We ran DFT-PBEsol on Hf₉W₄S [P6₃/mmc] (-2% biaxial strain in the (0001) plane) and found that its lattice constant a is 8.412 Å, its length of lattice vector c is 8.661 Å, its density is 14.85 g/cm^3, its mean nearest-neighbor separation is 2.690 Å, its distance from hafnium to the closest atom in its first coordination shell is 2.629 Å and its longest Hf–neighbour distance in the first coordination sphere is 3.212 Å. When NaMnAsO₄ [Pnma] is calculated with DFT-PBE (remark: not the ground state), the lattice constant a is 10.90 Å, the cell length b is 6.478 Å, the length of lattice vector c is 5.233 Å, the density is 3.896 g/cm^3 and the mean nearest-neighbor separation is 1.866 Å. Measurements on NaMnAsO4 (Pnma) find a = 10.853, b = 6.383, c = 5.157 Å (diffraction, on the paper's own axes). When RhCu₃ [Cmme] (at 6 GPa) is calculated with DFT-PBEsol, the lattice constant a is 2.645 Å, the cell length b is 4.300 Å, the length of lattice vector c is 16.83 Å, the density is 10.19 g/cm^3, the mean nearest-neighbor separation is 2.451 Å and the distance from copper to the closest atom in its first coordination shell is 2.425 Å. We ran DFT-PBE on Ta₂NbGe₆ [C222] and found that its lattice constant a is 5.004 Å, its cell length b is 8.666 Å, its length of lattice vector c is 6.806 Å, its density is 10.02 g/cm^3 and its mean nearest-neighbor separation is 2.683 Å. When Tm₂Ho₂HfNi₁₅ [P4/mmm] is calculated with DFT-PBE, the lattice constant a is 3.789 Å and the length of lattice vector c is 19.02 Å. When Ge₅C₃ [Cm] (+3% biaxial strain in the (001) plane) is calculated with DFT-PBEsol, the lattice constant a is 11.24 Å, the cell length b is 3.464 Å, the length of lattice vector c is 6.194 Å, the density is 5.550 g/cm^3, the mean nearest-neighbor separation is 1.925 Å and the distance from germanium to the closest atom in its first coordination shell is 1.988 Å. When Li₂SbNbO₆ [R3̄] (-1% uniaxial strain along [11-20]) is calculated with DFT-PBEsol, the lattice constant a is 5.139 Å, the length of lattice vector c is 13.78 Å, the density is 5.158 g/cm^3, the mean nearest-neighbor separation is 1.959 Å, the distance from niobium to the closest atom in its first coordination shell is 1.973 Å and the longest Nb–neighbour distance in the first coordination sphere is 1.979 Å. When CsNi2As6O18 [Cm] is calculated with PBE+U, the lattice constant a is 10.75 Å, the cell length b is 13.95 Å, the length of lattice vector c is 6.591 Å and the β (conventional cell) is 109.8 °. We ran DFT-PBE on L12 Fe3Pt [Pm-3m] (at 9 GPa) and found that its lattice constant a is 3.679 Å, its density is 12.10 g/cm^3, its mean nearest-neighbor separation is 2.601 Å, its distance from iron to the closest atom in its first coordination shell is 2.601 Å, its longest Fe–neighbour distance in the first coordination sphere is 2.601 Å and its volumetric strain is -4.248 %. Measurements on Fe3Pt (L1_2, Pm-3m) at ambient pressure find a = 3.73 Å (ordered, below 850 C). When NaSn2 [I4/mmm] is calculated with DFT-PBEsol, the lattice constant a is 3.911 Å, the length of lattice vector c is 10.54 Å, the density is 5.365 g/cm^3, the mean nearest-neighbor separation is 3.175 Å and the shortest Sn–X distance (X any atom) is 3.097 Å. When Ga₂TeS [R3̄m] is calculated with DFT-r2SCAN, the lattice constant a is 3.940 Å, the length of lattice vector c is 19.13 Å, the density is 5.793 g/cm^3, the mean nearest-neighbor separation is 2.735 Å, the distance from sulfur to the closest atom in its first coordination shell is 2.690 Å and the longest S–neighbour distance in the first coordination sphere is 2.690 Å. When TiTaAl4 [Amm2] is calculated with DFT-PBE, the lattice constant a is 4.002 Å, the cell length b is 3.930 Å, the length of lattice vector c is 12.25 Å, the density is 5.804 g/cm^3, the mean nearest-neighbor separation is 2.729 Å and the distance from tantalum to the closest atom in its first coordination shell is 2.745 Å.